DFT results

HSE06@PBE gives Ge2SSe [Pmn21] (ε_biax = +2.4% in the (010) plane) a theoretical band gap of 1.6 eV. In experiments on unstrained Ge2SSe (alloy, Pnma), the band gap is 1.38 eV (polarised absorption and photoreflectance).
PBE0@PBE predicts that Ta2LiNaO6 [Fm-3m] (at 2.5 GPa) has a theoretical band gap of 4.8 eV.
hybrid DFT (HSE06) predicts that BC8 carbon has a theoretical band gap of 3.5 eV. Experimentally, C (diamond, Fd-3m) has a band gap of 5.4 eV (298 K).
DFT-PBE gives a two-dimensional structure of LuYCl6 a theoretical band gap of 5.2 eV.
GW (G0W0@LDA) gives SnZrO4 [Cmmm] (ε_biax = -3% in the (010) plane) a theoretical band gap of 4.4 eV.
DFT (r2SCAN) gives Zn6AuNi5 [Pmmm] (ε_biax = +3% in the (100) plane, all other strains zero) a theoretical band gap of 0.0 eV.
HSE06@PBE gives LiLaHfZrO6 [I-4] a theoretical band gap of 5.8 eV.
GFN1-xTB (tight binding) gives AgBr [F-43m] (+0.5% biaxial strain in the (001) plane) a theoretical band gap of 2.6 eV. As measured, unstrained AgBr (Fm-3m) has a band gap of 2.5 eV (powder, UV-vis diffuse reflectance).
HSEsol predicts that Mn3MgLi2O8 [R-3m] has a theoretical band gap of 3.3 eV.
DFT (r2SCAN) gives Zn4CdS5 [P3m1] a theoretical band gap of 1.9 eV. In experiments on Zn4CdS5 (alloy, F-43m), the band gap is 3.25 eV (film, 190 nm, optical absorption).
DFT-PBE predicts that sodium iron arsenide [P4/nmm] (ε_biax = -3% in the (001) plane) has a theoretical band gap of 0.0 eV.
optB88-vdW gives Mo3WSTe7 [Pm] a theoretical band gap of 0.0 eV.
rev-vdW-DF2 gives Hf4GeAlC2 [P-6m2] a theoretical band gap of 0.0 eV.
revPBE predicts that a two-dimensional structure of thallium gallium telluride has a theoretical band gap of 0.7 eV.
DFT-PBE predicts that AlInSb2 [R3m] (at 8 GPa) has a theoretical band gap of 0.7 eV.
TPSS gives Ti3Hf2N5 [R-3m] a theoretical band gap of 0.0 eV.